Simulation summary

* BaMg2AgIn [Fmm2]: DFT (PBEsol) volume 27.4 Å³/atom
* triclinic GeSi₁₃ [P1, No. 1], neutral Ge_Si defect (site 7 of 7), 42-atom host supercell: DFT (r2SCAN) mean outward shift of the defect site's first shell of neighbours 0.034 Å, largest shift of a host atom 0.034 Å
* MnPdP [P-62m], neutral Mn vacancy, 27-atom cell: hybrid DFT (HSE06) density of states within about 0.4 eV of the Fermi level 0.326 states/eV per atom, spin polarisation near the Fermi level 2.40 %, net spin moment of the cell 25.41 μB, largest spin moment on one atom 3.542 μB
* tetragonal WPt₄Cu₃ [I4/mmm, No. 139], (100) slab, 3.9 Å slab: DFT (PBEsol) density of states within about 0.2 eV of the Fermi level 0.797 states/eV per atom
* monoclinic Ca₆SeTeS₄ [C2, No. 5]: hybrid DFT (HSE06) energy of mixing from Ca6SeTe5 and Ca6SeS5 in the C2/m structure 32.29 meV/atom
* monoclinic Pt₇Sn₃ [C2/m, No. 12], (100) slab, 15.2 Å slab: hybrid DFT (HSE06) density of states within about 0.2 eV of the Fermi level 0.239 states/eV per atom
* KPb2C2O6F [P63/mmc], sheet, 2 layers: HSE06+D3 cleavage energy 0.42 J/m2
* monoclinic Sn₃AsTe₂ [C2/m, No. 12], (001) slab, 6.6 Å slab: DFT (PBEsol) surface energy 0.34 J/m2
* cubic HfCu₄Al [F-43m, No. 216], Ni_Cu defect, substituted fraction x = 1/16: SevenNet-0 (machine-learned potential) substitution energy -0.59 eV
* triclinic AuCoF₆ [P-1, No. 2], nanosheet, 2 layers thick: HSE12 calculated band gap 4.05 eV
* tetragonal La₂PdNi₃As₄ [P-4m2, No. 115]: DFT (PBEsol) (remark: doubtful: the average over energy may be far from the value at the Fermi level itself, and can even change the other way) density of states within about 0.4 eV of the Fermi level 0.471 states/eV per atom
* triclinic CuAl₇ [P1, No. 1], neutral v_Al defect (next to 8 Al and 4 Cu), supercell of 32 atoms, under aluminum-rich conditions: TM (remark: doubtful: it includes the strain energy of another functional's geometry) formation energy 0.96 eV
* CoPt4, (10-11) film, about 7 Å thick ({733} on the underlying cubic axes), with Pd for the outermost Pt: DFT (r2SCAN) calculated band gap 0.00 eV
* pyrite-type MgO₂, Mn_Mg defect, substituted fraction x = 1/16: hybrid DFT (HSE06) calculated widest gap near the Fermi level 4.814 eV, calculated gap between filled and empty levels 4.814 eV, net spin moment of the cell 5 μB, largest spin moment on one atom 4.414 μB [experiment: MgO2 (Pa-3): optical gap 4.41 eV (nanostructure, UV-Vis absorption)]
* monoclinic Nb₃Mo₂CrC₂N₄ [Cm, No. 8]: PET-OMat-S (machine-learned potential) bulk modulus 276 GPa
* LiZnCl3 [Cmc21], Ga substituting for Zn, 1 in 6: HSE06+D3(BJ) calculated widest gap near the Fermi level 2.805 eV, calculated gap between filled and empty levels 1.301 eV, net spin moment of the cell 1 μB, largest spin moment on one atom 0.321 μB
* Mg2ZnO3 [Cmmm]: N12-SX calculated smallest direct gap 5.371 eV
* rhombohedral Sb₂SSe₂ [R3m, No. 160], nanosheet, number of layers: 1: HSE06+D3 (remark: doubtful) ionization potential 6.16 eV
* monoclinic ordered In₀.₂Al₀.₈As₀.₆Sb₀.₄ [C2, No. 5], (100) slab, 4.7 Å slab: HSEsol calculated smallest direct gap 0.616 eV
* Pd6Ag2B [Fm-3m], (111) surface, 13.9 Å film: PET-OMat-S (machine-learned potential) surface energy 1.10 J/m2
* HfPt2Cu [I4/mmm], (100) surface, 7.9 Å film: DFT (r2SCAN) density of states within about 0.2 eV of the Fermi level 0.803 states/eV per atom
* monoclinic TaNb₂MoAs₈ [Pm, No. 6]: PET-OMat-S (machine-learned potential) formation energy -0.40 eV/atom
* rhombohedral CdAlAsSe [R3m, No. 160], (11-20) slab, 6.2 Å slab: DFT (r2SCAN) electron affinity 4.24 eV
* monoclinic Pb₆Se₅Te [C2/m, No. 12], (010) slab, 6.5 Å slab: DFT (r2SCAN) calculated band gap 0.00 eV